[r2SCAN] thortveitite-type magnesium pyroarsenate, (110) slab, 15.5 Å thick film: theoretical minimum direct energy gap = 4.341 eV
[PBEsol] monoclinic ordered Cd0.5Zn0.5Se (Cm): volume per atom = 25.2 Å3/atom
[LDA] orthorhombic O4TiW (Cmmm), (010) slab, 3.5 Å thick film: E_vac − EF = 5.05 eV
[HSE06@PBE] zinc-blende Si0.5Ge0.5, (110) slab, slab thickness 9.8 Å, H-passivated: ionization energy = 4.83 eV
[PBE+D3(BJ)] monoclinic ordered P2Se0.5S2.5 (Cm) (remark: doubtful: the cell and its end members may not have kept one structure): energy of mixing ΔE_mix (reference states: P2Se3 and P2S3, both in space group C2/m) = 3.168 meV per atom
[r2SCAN] rhombohedral CrFeO3 (R-3), Fe-site Cd, 1 out of 8: net magnetic moment of the simulation cell (spin only) = 12 Bohr magnetons, highest spin moment of any atom = 3.778 Bohr magnetons
[PBEsol] CdHgZnTe3 (P3m1), In substituting for Hg, under -2.4% of biaxial strain in the (0001) plane (on the ordered crystal's own axes), 1 in 4: lattice parameter a = 4.386 Å, lattice parameter c = 11.37 Å, ⟨d⟩ from the doped site to its 4 NNs = 2.823 Å, atomic volume change ΔΩ/Ω0 = 1.217 %
[PBEsol+D3(BJ)] tetragonal copper indium telluride (CuInTe2) (P-4m2), nanosheet, 2 layers thick: ionization energy = 4.29 eV
[PBE] CoNiCd2Sb8 (P-1): theoretical E_gap = 0.00 eV
[RPBE] hexagonal Br6CsRbZn2 (P-6m2): Hill-averaged shear modulus GH = 4.50 GPa, E_VRH = 12.26 GPa, max. Γ phonon freq. (computed cell) = 179.4 cm^-1, energy of mixing ΔE_mix (reference states: CsZnBr3 and RbZnBr3, both in space group P63/mmc) = 1.242 meV per atom, Poisson's ratio from the Hill-averaged bulk and shear moduli = 0.363
[PET-OMAD-S (machine-learned potential)] orthorhombic CHf2N (Pmmn), (010) slab, 4.6 Å thick film: specific surface energy = 1.71 J/m²
[LDA (VWN)] B2 AgLi, (110) slab, 4.4 Å thick film (remark: doubtful: it includes the strain energy of another functional's geometry): specific surface energy = 0.80 J/m²
[PBEsol] rhombohedral Rh3Se8 (R-3): lattice parameter a = 8.463 Å, lattice parameter c = 10.13 Å, mass per unit volume = 7.454 g/cm³, average nearest-neighbor distance = 2.455 Å, mean interatomic distance between rhodium and its 6 nearest neighbouring atoms = 2.480 Å; vs experiment: a = 8.544, c = 10.197 Å (diffraction)
[PBEsol] monoclinic MoTa2W2 (Cm), (010) slab, 9.0 Å thick film: theoretical E_gap = 0.00 eV
[revPBE] L12 Ni3Pt: net spin moment = 0.64 μB/atom; vs experiment: saturation moment per atom = 0.38 μB (Cu3Au type (L1_2), ordered, annealed, ordered; extrapolated to 0 K)
[PET-MAD-S 1.6+D3(BJ) (machine-learned potential)] zinc-blende InP (F-43m): polycrystalline longitudinal sound velocity = 4.713 km s⁻¹, polycrystalline shear wave velocity = 2.492 km s⁻¹, elastic Debye temperature θD = 282.3 K; vs experiment: longitudinal speed of sound = 5.13 km/s, transverse speed of sound = 3.1 km/s (zincblende, 300 K), Debye temperature = 321 K
[r2SCAN] Mo4Ta, (0001)-oriented film, around 14 Å thick, {111} surface in the parent cubic setting, substitutional Nb on the outermost Mo sites: E_vac − EF = 3.49 eV
[PBE0] indium antimonide-I: theoretical E_gap = 0.00 eV; vs experiment: band gap = 0.18 eV (sphalerite, at Γ)
[r2SCAN] monoclinic CGe3Si4 (Cm): lattice parameter a = 12.29 Å, unit cell dimension b = 3.706 Å, lattice parameter c = 6.453 Å
[HSE06@PBE] SSeSn, nanosheet (remark: doubtful): E_vac − E_CBM = 5.00 eV
[PBE0@PBE] monoclinic B2MgO6Sr2 (C2/m), (100) slab, 11.8 Å thick film: E_vac − E_CBM = 0.61 eV
[PBE] orthorhombic ordered PdGe0.5Si0.5 (Pmn21): density of states within about 0.4 eV of the Fermi energy = 0.272 states/eV per atom
[GLLB-SC] Bi2S3Sb2Se3, nanosheet: theoretical E_gap = 1.26 eV
[PBE] rhombohedral C2HfSi (R3m), (11-20) slab, 11.5 Å thick film (remark: doubtful: it includes the strain energy of another functional's geometry): specific surface energy = 1.19 J/m²